Calculated properties

compound & space group & case & functional & theoretical band gap [eV] & experiment \\
\hline
aluminum arsenide (AlAs) & - & (111) in-plane biaxial strain of -2% & rMGGAC & 2.07 & unstrained AlAs (F-43m): band gap = 2.16 eV (approximate) \\
Cu1 Ga1 V2 & P4/mmm & - & rMS-RPBEl & 0.00 & - \\
D022 NbPd$_{3}$ & - & (110) in-plane biaxial strain of -1.5% & r²SCAN+SOC & 0.00 & - \\
Hf1 Nb8 Ti1 & Cmmm & (010) in-plane biaxial strain of +1.5% & PBEsol & 0.00 & - \\
Cd1 Mg3 O4 & C2/m & in the Mg$_{3}$ZnO$_{4}$ lattice & mBJ & 4.75 & - \\
Co1 Pt8 & I4/mmm & under 15 GPa pressure & HSEsol & 0.00 & - \\
In1 N3 Sc2 & Immm & under 10 GPa pressure & HSE06 & 2.23 & - \\
F6 Li1 Rb1 Zr1 & P312 & - & HSE06 & 9.42 & - \\
La2 Sb1 Se1 & C2/m & - & HSE03 & 0.00 & - \\
MgB2GeN4 & I-42m & - & PBEsol & 3.04 & - \\
RuAl & P4mm & on the lattice of AgAl & HSEsol+SOC & 0.00 & unstrained RuAl (Pm-3m): band gap = 0 eV (metallic, no gap) \\
Cr1 Ni3 & Pm-3m & in the CrIr$_{3}$ lattice & r2SCAN & 0.00 & - \\
Al2 As5 In4 N1 & Pm & - & mBEEF & 0.00 & - \\
Rh1 Zr3 & Pm-3n & - & r²SCAN+SOC & 0.00 & Rh1 Zr3 (phase not stated): band gap = 0 eV (a metal, no gap) \\
N2 Sc2 Zr1 & R-3m & - & r2SCAN & 0.00 & - \\
Ge1 N2 Ti3 & P6$_{3}$/mmc & - & r²SCAN+SOC & 0.00 & - \\